When Ga2Au2Sr in P4/nmm (pressurized to 1 GPa) is calculated with DFT-PBEsol, the volume is 20.7 Å³/atom.
When PbCdSn4Te6 in P2/m (at 6 GPa) is calculated with DFT-r2SCAN, the volume is 28.8 Å³/atom.
We ran DFT-PBEsol on SnMg6SiNF in F-43m and found that its volume is 16.4 Å³/atom.
When cubic antiperovskite Sr3SiO is calculated with DFT (LDA), the volume is 24.1 Å³/atom. Measurements on Sr3SiO (Pnma) find a volume of 25.54 Å³/atom (diffraction).
We ran DFT-PBEsol on ordered PbHf0.5Ti0.5O3 in P4/mmm and found that its volume is 13.0 Å³/atom.
We ran rVV10 on IrMnO4 in P2/m (biaxially strained by -1% in the (100) plane) and found that its volume is 11.4 Å³/atom.
When C4H7I2NS2 in Cc (pressurized to 5 GPa) is calculated with PBEsol+D3, the volume is 11.5 Å³/atom. As measured, C4H7I2NS2 (Cc) at ambient pressure has a volume of 15.58 Å³/atom (293 K, diffraction).
When C24H12 in P21/c (pressurized to 4 GPa) is calculated with HSE06+D3, the volume is 8.1 Å³/atom. Measurements on C24H12 (P21/c) at ambient pressure find a volume of 9.92 Å³/atom (diffraction).
When Ga6As5Sb in P3m1 is calculated with GFN1-xTB (tight binding), the volume is 24.9 Å³/atom.
When ScNb2Mg2 in I4/mmm is calculated with DFT (LDA), the volume is 19.0 Å³/atom.
We ran LAK on BeHg2Te3 in P-3m1 and found that its volume is 27.4 Å³/atom.
We ran DFT-r2SCAN on Bi3Ca7O2 in I4/mmm (biaxially strained by +2.4% in the (001) plane) and found that its volume is 25.5 Å³/atom.
We ran DFT-r2SCAN on Y2CN2O2 in P-3m1 and found that its volume is 13.9 Å³/atom.
We ran PET-OMAD-S (machine-learned potential) on NiCo3Ta2Si6 in R3m (pressurized to 9 GPa) and found that its volume is 13.1 Å³/atom.
We ran MACE-MPA-0 (machine-learned potential) on PdTiGe in Pnma ([001] axis strained uniaxially by +0.5%) and found that its volume is 15.7 Å³/atom. Experimentally, unstrained PdTiGe (P-62m) has a volume of 15.52 Å³/atom (293 K, diffraction).
We ran DFT-r2SCAN on Fe2P2O7 in C2/m (+1% uniaxial strain along [010]) and found that its volume is 11.0 Å³/atom. As measured, unstrained Fe2P2O7 (P21/c) has a volume of 10.37 Å³/atom (296 K, diffraction).